PdTe$_{2}$ (Pnnm, #58); r2SCAN meta-GGA; calculated band gap: 0.00 eV [lab value: PdTe2 (P-3m1): band gap = 0 eV (a metal, no gap)]
HfZnBi (I4/mmm); HSE06 hybrid DFT; calculated band gap: 0.00 eV
MnAg2AuS4 (I-42m), -0.5% biaxial strain in the (001) plane; HSE06 hybrid DFT; calculated band gap: 0.00 eV
Rh2In2Sn (P-3m1); HSE06 hybrid DFT; calculated band gap: 0.00 eV
LiSO$_{3}$F (C2/m, #12), (001)-plane biaxial strain: +1.5%, cell clamped out of plane; DD-RSH-CAM; calculated band gap: 12.02 eV
MgTa$_{2}$S$_{6}$ (Imm2, #44); DFT (PBEsol) (remark: doubtful: the gap is so narrow that the bands may be crossed or inverted); calculated band gap: 0.03 eV
WZ AlAs; HSE06 hybrid DFT; calculated band gap: 2.41 eV [lab value: AlAs (F-43m): band gap = 2.16 eV]
Rh2AgSn (Fm-3m); DFT-LDA; calculated band gap: 0.00 eV
Al$_{3}$NAs$_{2}$ (I-4m2, #119), -1.5% [110] uniaxial strain; mBEEF; calculated band gap: 0.57 eV
Zr$_{2}$PdSi$_{2}$ (Immm, #71); HSE06 hybrid DFT; calculated band gap: 0.00 eV
LaRhTe (F-43m, #216), constrained to the ScRhTe lattice; HSEsol+SOC; calculated band gap: 1.17 eV
SnGeSi (Imm2, #44); r²SCAN+SOC; calculated band gap: 0.18 eV